Computed values

* Mo2ZnC (R-3m): r2SCAN+SOC D(E) averaged from about 0.2 eV below to about 0.2 eV above E_F 0.692 states/eV per atom, average band velocity magnitude at E_F 3.831 10⁵ m/s
* Mo2NiPt (Pmm2), at 2 GPa: LDA D(E) averaged from about 0.2 eV below to about 0.2 eV above E_F 0.802 states/eV per atom, average band velocity magnitude at E_F 3.364 10⁵ m/s
* Na2AgAuSe2 (P-6m2): SCAN D(E) averaged from about 0.2 eV below to about 0.2 eV above E_F 0.036 states/eV per atom
* Nb2ZnAl3 (R-3m): N12 D(E) averaged from about 0.2 eV below to about 0.2 eV above E_F 0.288 states/eV per atom
* Rh2Pd3Pt3 (C222): HISS D(E) averaged from about 0.2 eV below to about 0.2 eV above E_F 0.855 states/eV per atom
* LuInAl2O6 (P4/mmm): rev-vdW-DF2 D(E) averaged from about 0.2 eV below to about 0.2 eV above E_F 0.107 states/eV per atom
* Ni3Te4 (R-3m), at 10 GPa: WC D(E) averaged from about 0.2 eV below to about 0.2 eV above E_F 0.673 states/eV per atom
* AuNiP (P4/nmm): PBEsol D(E) averaged from about 0.2 eV below to about 0.2 eV above E_F 0.670 states/eV per atom
* PtVMoS6 (Cm): mBEEF D(E) averaged from about 0.2 eV below to about 0.2 eV above E_F 0.350 states/eV per atom
* B20 MnGe, ++−− spin pattern: rMGGAC D(E) averaged from about 0.2 eV below to about 0.2 eV above E_F 0.598 states/eV per atom, largest on-site spin moment 2.824 Bohr magnetons; vs experiment: MnGe (B20, P213): ordered moment 1.81 μB (for Mn, neutron powder diffraction)
* NbS2 (R-3m), -1% uniaxial deformation along [11-20]: rVV10 D(E) averaged from about 0.2 eV below to about 0.2 eV above E_F 0.645 states/eV per atom, average band velocity magnitude at E_F 4.089 10⁵ m/s, elastic strain energy 0.768 meV atom⁻¹, longitudinal stress in uniaxial tension (+) or compression (−) -1.280 GPa
* Ni5Ag2Sn (I4/mmm): r2SCAN D(E) averaged from about 0.2 eV below to about 0.2 eV above E_F 0.929 states/eV per atom
* Rb2CrCl2Br2 (I4/mmm): r2SCAN D(E) averaged from about 0.2 eV below to about 0.2 eV above E_F 0.147 states/eV per atom, DOS spin polarization near E_F 100 %, largest on-site spin moment 3.818 Bohr magnetons
* rocksalt GaP (Fm-3m): OFR2 D(E) averaged from about 0.2 eV below to about 0.2 eV above E_F 0.535 states/eV per atom, average band velocity magnitude at E_F 8.050 10⁵ m/s
* MoRuGe (P-6m2): OFR2 D(E) averaged from about 0.2 eV below to about 0.2 eV above E_F 0.345 states/eV per atom, average band velocity magnitude at E_F 5.440 10⁵ m/s
* NiBiNO (P4/nmm): r2SCAN+rVV10 D(E) averaged from about 0.2 eV below to about 0.2 eV above E_F 0.214 states/eV per atom
* Pd2AgGe (P4/mmm), at the lattice parameters of Pd2AgSn: PBEsol+SOC D(E) averaged from about 0.2 eV below to about 0.2 eV above E_F 0.689 states/eV per atom, average band velocity magnitude at E_F 4.166 10⁵ m/s
* SrCuSb (P63/mmc), at the lattice parameters of CaCuSb: PBEsol D(E) averaged from about 0.2 eV below to about 0.2 eV above E_F 0.086 states/eV per atom
* Pd2AuAgSn4 (P-3m1), +1.5% uniaxial strain along [0001]: r2SCAN D(E) averaged from about 0.2 eV below to about 0.2 eV above E_F 0.341 states/eV per atom, longitudinal stress in uniaxial tension (+) or compression (−) 1.308 GPa
* Sr2IrPt3In4 (P-4m2), at 6 GPa: HSE06 (remark: doubtful) D(E) averaged from about 0.2 eV below to about 0.2 eV above E_F 0.403 states/eV per atom
* MoReSe4 (P-6m2): vdW-DF-cx D(E) averaged from about 0.2 eV below to about 0.2 eV above E_F 0.582 states/eV per atom, DOS spin polarization near E_F 10.27 %, largest on-site spin moment 0.319 Bohr magnetons
* Ti2CrIr2NiAl2 (P-4m2): PBEsol D(E) averaged from about 0.2 eV below to about 0.2 eV above E_F 0.544 states/eV per atom, DOS spin polarization near E_F -32.54 %, largest on-site spin moment 1.405 Bohr magnetons, magneto-crystalline anisotropy energy per atom (positive values indicate an easy axis) -0.051 meV atom⁻¹, volumetric magnetocrystalline anisotropy K_mc (positive for easy axis, negative for easy plane) -0.612 MJ/m³, orbital moment of the most magnetic element 0.034 Bohr magnetons
* Ge3S4Te2 (P3m1): v2-sregTM D(E) averaged from about 0.2 eV below to about 0.2 eV above E_F 0.482 states/eV per atom
* Nb4ZnSnC2 (P-6m2): r2SCAN D(E) averaged from about 0.2 eV below to about 0.2 eV above E_F 0.497 states/eV per atom
* Hf8V (I4/mmm): SG4 D(E) averaged from about 0.2 eV below to about 0.2 eV above E_F 1.499 states/eV per atom
* MnFe (Pm-3m): LDA D(E) averaged from about 0.2 eV below to about 0.2 eV above E_F 1.191 states/eV per atom, average band velocity magnitude at E_F 3.048 10⁵ m/s, DOS spin polarization near E_F 47.68 %, largest on-site spin moment 1.725 Bohr magnetons
* InAlPSb (P21/m), (001) in-plane biaxial strain of +2%: TPSS D(E) averaged from about 0.2 eV below to about 0.2 eV above E_F 0.323 states/eV per atom
* Hf3CoNi2Si3 (P3m1): LDA (remark: doubtful: the average over energy may be far from the value at the Fermi level itself, and can even change the other way) D(E) averaged from about 0.2 eV below to about 0.2 eV above E_F 0.584 states/eV per atom
* RuRh4Si5 (Cmmm): r2SCAN D(E) averaged from about 0.2 eV below to about 0.2 eV above E_F 0.574 states/eV per atom
* Mg2Ga2Sn3 (P-1): PBEsol D(E) averaged from about 0.2 eV below to about 0.2 eV above E_F 0.417 states/eV per atom
* LaOs2Cd2C (P4/mmm): r2SCAN+SOC D(E) averaged from about 0.2 eV below to about 0.2 eV above E_F 0.552 states/eV per atom
* MnVPt6Ni (Fmm2): PBEsol D(E) averaged from about 0.2 eV below to about 0.2 eV above E_F 0.876 states/eV per atom, DOS spin polarization near E_F -19.36 %, largest on-site spin moment 3.314 Bohr magnetons